Ni3Ag (Pm-3m) was studied in BLYP, where its spin polarization near EF equals -75.87 % and its highest spin moment of any atom equals 0.570 Bohr magnetons.
Within HSE06, PbCd2SSe2 (P3m1) (with the lattice vectors of PbGe2SSe2) is found to have a theoretical band-gap energy of 0.8 eV.
AgCu8 (P-31m) (+1% [1-100] uniaxial strain, lateral dimensions fixed) was studied in PBEsol (remark: doubtful: the k-mesh, or the interpolation on it, may be too coarse), where its density of states N(E) averaged over approximately EF ± 0.2 eV equals 0.267 states/eV per atom.
LaMgPO (R-3m) was studied in MACE-MPA-0 (machine-learned potential) (remark: without LO-TO splitting), where its highest phonon wavenumber at q = 0 (without LO–TO splitting) equals 435 cm⁻¹.
Within r2SCAN, CaLaCo4As4 (P4/mmm) is found to have an enthalpy of formation of -0.7 eV atom⁻¹.
Within HSEsol, Y3GaO6 (Cmc2_1) (+2% isotropic strain within the (001) plane) is found to have a theoretical band-gap energy of 5.1 eV. In the lab, unstrained Y3GaO6 (Cmc21) shows a band gap of 5.49 eV (powder, UV-visible absorption).
Within PBEsol, Co3Ga (Pm-3m) (+1% biaxial strain in the (001) plane) is found to have a net magnetic moment μ of 1.0 μB/atom.
Within HSEsol, Cs3ReO4 (Imm2) is found to have a theoretical band-gap energy of 2.9 eV.
Within GW (G₀W₀@r²SCAN), CaLaAgS2Se (Cmcm) is found to have a theoretical band-gap energy of 2.9 eV.
Within BEEF-vdW, ZnVAlO4 (Imma) (FM) is found to have a net magnetic moment μ of 0.3 μB/atom.
YCu2AlGa (I4mm) (at 20 GPa) was studied in PBEsol, where its density of states N(E) averaged over approximately EF ± 0.2 eV equals 0.490 states/eV per atom.
Within MACE-MPA-0 (machine-learned potential), W2Si3C5 (Imm2) (remark: without LO-TO splitting) is found to have a highest phonon wavenumber at q = 0 (without LO–TO splitting) of 663 cm⁻¹.